Simulation summary

Q: What does PBEsol give for Mg2Ge3S3Se2 (#166) (remark: without LO-TO splitting)?
A: The maximum zone-center phonon frequency (no LO-TO splitting) is 319 1/cm.

Q: What does rVV10 give for aluminum sulfide (#12) (under biaxial strain of -3% in the (001) plane, other dimensions fixed) (remark: without LO-TO splitting)?
A: The maximum zone-center phonon frequency (no LO-TO splitting) is 548 1/cm.

Q: What does PBEsol give for intermetallic TiPt2Ni (#123) (remark: without LO-TO splitting)?
A: The maximum zone-center phonon frequency (no LO-TO splitting) is 220 1/cm.

Task: estimate the PET-MAD-S 1.6 (machine-learned potential) result for RbBrCl2 (P63/mmc) (remark: without LO-TO splitting).
Answer: maximum zone-center phonon frequency (no LO-TO splitting) 272 1/cm

Q: What does PBEsol give for the zinc chromium fluoride ZnCrF6 (#148) (uniaxially strained by +2.4% along [0001]) (remark: without LO-TO splitting)?
A: The maximum zone-center phonon frequency (no LO-TO splitting) is 622 1/cm.

Q: What does PBEsol give for layered perovskite strontium orthotitanate (applied [110]–[001] shear of +2.4%) (remark: without LO-TO splitting)?
A: The maximum zone-center phonon frequency (no LO-TO splitting) is 558 1/cm.
Experimentally, unstrained Sr2TiO4 (I4/mmm) has a highest zone-centre phonon of 578 cm⁻¹ (powder, Raman).

Task: estimate the HSE06 result for η-Ti3N2 (#166) (at a pressure of 10 GPa) (remark: without LO-TO splitting).
Answer: maximum zone-center phonon frequency (no LO-TO splitting) 607 1/cm

Q: What does r2SCAN give for Hg4ZnS4Te (Imm2) (on the lattice of Cd4ZnS4Te) (remark: without LO-TO splitting)?
A: The maximum zone-center phonon frequency (no LO-TO splitting) is 277 1/cm.